GGA-PBEsol run on 4H-SiC in P6₃mc, hexagonal finished: volume = 10.3 Å³/atom; vs experimental value: SiC (R3m): volume 10.35 Å³/atom (diffraction)
GGA-PBEsol run on Ga₅Ca in P6̄m2, hexagonal finished: volume = 20.4 Å³/atom
PET-MAD-S 1.6+D3(BJ) (machine-learned potential) run on LiHgP in F-43m, +3% biaxial strain in the (111) plane finished: volume = 19.4 Å³/atom
GGA-PBEsol run on LaCaNaI₆ in P312, trigonal finished: volume = 40.9 Å³/atom